Relaxed structures from a DFT study of interstitial P in MoO3 (Pnma)

They can include metastable forms and reference structures, such as a clean host or a free molecule. Learned potentials proposed many of the starting structures, and made any amorphous part.

A periodic cell (Mo32O96P, charge -3), relaxed in DD-RSH-CAM:
129
Lattice="0 7.3568 -7.8071 0 -7.3568 -7.8071 -13.7642 0 0" pbc="T T T"
O -6.023 -0.938 -13.696
O -1.223 -0.925 -13.708
O -9.916 -0.888 -13.578
O -12.542 0.921 -13.607
O -3.797 0.878 -13.638
O -7.761 0.954 -13.631
Mo -5.412 0.83 -13.511
Mo -8.292 -0.931 -13.386
Mo -1.391 2.759 -11.955
Mo -1.394 -0.923 -11.944
O -5.672 -2.843 -11.772
O -0.829 -2.763 -11.771
O -3.023 -0.942 -11.789
O -0.836 0.918 -11.779
O -3.019 2.759 -11.8
O -12.851 -0.921 -11.694
O -8.103 -0.927 -11.673
O -12.86 2.759 -11.693
O -8.177 2.759 -11.681
O -10.753 -2.773 -11.616
O -10.759 0.932 -11.63
O -5.685 0.872 -11.647
Mo -12.379 -2.759 -11.396
Mo -12.383 0.919 -11.399
Mo -5.468 -2.684 -10.069
Mo -8.327 -4.598 -10.008
O -3.852 -2.732 -9.872
O -1.216 -4.598 -9.801
O -7.748 -2.786 -9.806
O -1.214 -0.92 -9.805
Mo -5.43 0.961 -9.776
O -3.807 0.969 -9.813
O -6.018 2.759 -9.812
O -1.204 2.759 -9.816
O -3.807 4.549 -9.812
Mo -5.43 4.556 -9.776
O -9.918 -4.598 -9.665
O -12.543 -2.761 -9.706
O -5.953 -0.972 -9.745
O -9.942 -0.941 -9.663
O -12.541 0.917 -9.707
O -7.823 0.852 -9.72
O -10.022 2.758 -9.716
Mo -8.402 2.759 -9.65
O -12.541 4.601 -9.708
O -7.822 4.666 -9.721
O -6.027 -4.598 -9.593
Mo -8.319 -0.914 -9.485
Mo -1.384 2.759 -8.059
Mo -1.399 -4.598 -8.045
Mo -1.4 -0.921 -8.042
O -5.67 0.908 -7.958
O -5.67 4.61 -7.958
Mo -1.4 6.439 -8.042
O -0.84 -6.436 -7.868
O -3.032 -4.598 -7.902
O -0.84 -2.76 -7.868
O -3.031 -0.931 -7.905
O -0.834 0.921 -7.872
O -3.011 2.759 -7.908
O -0.834 4.597 -7.871
O -3.031 6.449 -7.905
O -5.628 -6.03 -7.848
O -12.863 -4.598 -7.789
O -7.741 -4.598 -7.837
P -6.211 -4.598 -7.811
O -5.628 -3.166 -7.848
O -8.107 -1.019 -7.784
O -12.863 -0.922 -7.787
O -12.849 2.759 -7.788
O -8.168 2.759 -7.814
O -12.863 6.439 -7.787
O -8.107 6.537 -7.784
O -10.765 -6.432 -7.724
O -10.765 -2.764 -7.724
O -10.761 0.897 -7.724
O -10.761 4.62 -7.724
Mo -12.386 -6.437 -7.492
Mo -12.386 -2.759 -7.492
Mo -12.383 0.915 -7.491
Mo -12.383 4.602 -7.492
O -6.038 -4.598 -6.083
Mo -5.468 0.952 -6.053
Mo -5.468 4.566 -6.053
O -3.85 0.963 -5.959
Mo -8.388 2.759 -5.984
O -6.1 2.759 -6.002
O -3.85 4.555 -5.959
O -9.914 -4.598 -5.891
O -1.218 -4.598 -5.909
O -6.022 -0.902 -5.889
O -1.223 -0.914 -5.901
O -7.832 0.861 -5.894
O -10.008 2.76 -5.851
O -1.215 2.759 -5.902
O -7.832 4.657 -5.894
O -12.542 -2.76 -5.8
O -7.761 -2.793 -5.825
O -3.797 -2.717 -5.83
O -9.916 -0.951 -5.771
O -12.537 0.918 -5.799
O -12.537 4.6 -5.799
Mo -5.412 -2.67 -5.704
Mo -8.314 -4.598 -5.59
Mo -8.292 -0.908 -5.579
Mo -1.394 -0.916 -4.137
Mo -1.389 2.759 -4.148
O -0.836 -2.757 -3.972
O -3.023 -0.897 -3.982
O -0.829 0.924 -3.964
O -5.672 1.004 -3.965
O -3.019 2.759 -3.987
O -12.851 -0.918 -3.886
O -8.102 -0.912 -3.867
O -12.857 2.759 -3.885
O -8.189 2.758 -3.921
O -10.759 -2.771 -3.822
O -5.685 -2.712 -3.84
O -10.753 0.934 -3.809
Mo -12.383 -2.759 -3.591
Mo -12.379 0.92 -3.589
Mo -5.468 0.845 -2.262
O -3.852 0.893 -2.065
O -1.214 -0.919 -1.998
O -7.748 0.947 -1.998
O -9.942 -0.897 -1.857
O -5.953 -0.867 -1.938
O -12.543 0.921 -1.899
Mo -8.319 -0.924 -1.677

A periodic cell (Mo32O96P, charge +2, net moment 1 μB), relaxed in DD-RSH-CAM with forces of up to 0.13 eV/Å left:
129
Lattice="0 7.3568 -7.8071 0 -7.3568 -7.8071 -13.7642 0 0" pbc="T T T"
Mo -5.51 0.92 -13.995
O -3.889 0.931 -13.781
O -6.02 -0.919 -13.683
P -13.087 -0.919 -13.623
O -9.898 -0.92 -13.553
O -0.856 -0.92 -13.627
O -12.513 0.515 -13.622
O -7.771 0.919 -13.649
Mo -8.273 -0.92 -13.336
Mo -1.431 2.763 -11.989
O -12.909 -0.92 -11.872
O -3.061 -0.92 -11.851
O -5.687 -2.759 -11.779
O -5.687 0.92 -11.779
O -3.045 2.759 -11.813
O -0.892 -2.748 -11.684
O -0.891 0.909 -11.688
O -12.839 2.729 -11.716
O -10.743 -2.804 -11.578
O -8.098 -0.918 -11.648
O -10.743 0.963 -11.579
O -8.1 2.756 -11.647
Mo -1.478 -0.919 -11.521
Mo -12.354 -2.85 -11.383
Mo -12.354 1.009 -11.383
Mo -5.509 -2.758 -10.091
Mo -5.509 0.919 -10.091
Mo -5.507 4.6 -10.088
O -3.884 -2.733 -9.884
O -3.884 0.895 -9.883
O -3.884 4.622 -9.879
O -6.013 -4.597 -9.779
O -1.19 -4.617 -9.79
O -6.024 -0.919 -9.782
O -1.326 -0.918 -9.784
O -6.013 2.759 -9.779
O -1.19 2.774 -9.79
O -7.763 -2.76 -9.745
O -12.572 -2.716 -9.682
O -9.893 -0.921 -9.656
O -12.573 0.876 -9.682
O -7.763 0.92 -9.742
O -12.505 4.647 -9.673
O -7.77 4.597 -9.743
O -9.895 -4.591 -9.647
O -9.895 2.751 -9.647
Mo -8.268 -4.596 -9.433
Mo -8.269 -0.92 -9.435
Mo -8.268 2.757 -9.433
Mo -1.438 -4.59 -8.093
Mo -1.438 2.752 -8.092
Mo -1.43 6.438 -8.088
Mo -12.302 -6.344 -7.958
Mo -12.301 4.504 -7.957
O -5.685 -6.438 -7.878
O -3.053 -4.595 -7.937
O -5.68 -2.758 -7.874
O -5.68 0.919 -7.875
O -3.053 2.757 -7.937
O -5.686 4.599 -7.878
O -0.863 -6.453 -7.814
O -10.695 -6.374 -7.757
O -0.889 -2.8 -7.794
O -12.883 -0.92 -7.768
O -3.127 -0.919 -7.811
Mo -1.519 -0.919 -7.806
O -0.889 0.962 -7.791
O -10.694 4.534 -7.758
O -0.864 4.616 -7.817
O -3.026 6.438 -7.81
O -12.814 -4.599 -7.738
O -8.098 -4.594 -7.745
O -10.736 -2.721 -7.73
O -8.099 -0.922 -7.747
O -10.735 0.881 -7.73
O -12.814 2.758 -7.737
O -8.098 2.759 -7.745
O -8.093 6.435 -7.742
Mo -12.345 -2.717 -7.556
Mo -12.344 0.877 -7.557
O -12.889 6.437 -7.559
Mo -5.513 -2.762 -6.184
Mo -5.513 0.923 -6.185
Mo -5.51 4.598 -6.188
O -3.891 -2.767 -5.961
O -3.891 0.928 -5.962
O -3.889 4.588 -5.974
O -6.026 -4.598 -5.877
O -1.213 -4.621 -5.879
O -6.021 -0.919 -5.875
O -1.215 -0.921 -5.862
O -6.026 2.76 -5.877
O -1.213 2.785 -5.879
O -7.766 -2.759 -5.837
O -12.514 -2.735 -5.809
O -9.89 -0.919 -5.755
O -12.514 0.896 -5.809
O -7.766 0.919 -5.84
O -7.771 4.598 -5.838
O -12.513 5.003 -5.815
O -9.898 -4.592 -5.747
O -9.898 2.751 -5.747
Mo -8.272 -4.6 -5.529
Mo -8.265 -0.92 -5.528
Mo -8.272 2.76 -5.529
Mo -1.431 2.755 -4.182
Mo -1.426 -0.92 -4.12
O -5.689 -2.759 -3.969
O -3.039 -0.92 -3.994
O -5.688 0.92 -3.969
O -3.045 2.76 -4.006
O -0.894 -2.759 -3.898
Mo -12.273 -2.719 -3.872
O -12.864 -0.92 -3.869
Mo -12.274 0.878 -3.872
O -0.894 0.92 -3.902
O -12.839 2.787 -3.909
O -10.662 -2.735 -3.823
O -8.105 -0.918 -3.839
O -10.663 0.895 -3.824
O -8.1 2.757 -3.84
Mo -5.507 0.918 -2.28
O -3.884 0.897 -2.071
O -6.028 -0.919 -1.973
O -1.257 -0.917 -1.985
O -12.506 0.871 -1.866
O -7.77 0.92 -1.933
O -9.899 -0.92 -1.823
Mo -8.27 -0.92 -1.621
